Calculated properties

Compound	Space group	Case	Method	K0 [GPa]	experiment
ZnMn2Ba2As2Te2	No. 115	-	r²SCAN+rVV10	48	-
CrTiTaS2	I4mm	-	r2SCAN meta-GGA	69	-
AlFe2B2 MAB phase	-	-	r2SCAN meta-GGA	231	bulk modulus 162.4 GPa (298 K, mechanical resonance)
aluminum zirconium oxide Al2ZrO5	No. 55	-	r2SCAN meta-GGA	163	-
strontium nickel oxide SrNiO2	No. 63	-	r²SCAN+U	111	-
Na4CaSI4	I4/mmm	-	r2SCAN meta-GGA	22	-
cobalt chromium fluoride CoCrF7	No. 82	-	r²SCAN+U+rVV10	47	-
hafnium gallium arsenide Hf5GaAs3	No. 193	-	r2SCAN meta-GGA	140	-
V2O5	C2/m	-	r²SCAN+rVV10	59	V2O5 (Pmmn): bulk modulus 50 GPa
gadolinium aluminum oxide GdAl22O34	No. 2	-	r2SCAN meta-GGA	167	-
YPtBi	F-43m	-	r²SCAN+D4	100	-
MgB4O6F2	No. 92	-	r²SCAN+rVV10	101	-
Al6Ni4MgSiO16	No. 122	-	r2SCAN meta-GGA	215	-
CuFeVO5	Pnnm	-	r2SCAN meta-GGA	67	-
Ba9B60O20	No. 5	-	r2SCAN meta-GGA	156	-
Cs2Cd3S6	C2/c	-	r²SCAN+rVV10	24	-
chromium iron phosphide Cr2FeP3	No. 62	-	DFT (PBEsol)	213	-
intermetallic TaMn2Fe6	No. 141	-	r2SCAN meta-GGA	173	-
NiO2H	No. 8	-	r²SCAN+U	111	-
iron beryllium boride Fe4Be23B4	No. 166	-	r2SCAN meta-GGA	168	-
ZnReCl6	P-31c	-	r²SCAN+rVV10	21	-
Mg3B2I12	No. 147	-	r2SCAN meta-GGA	8	-
intermetallic V3Mn4Ga	No. 229	-	DFT (PBEsol)	233	-
C21N	No. 2	NM calculation	r²SCAN+rVV10	166	-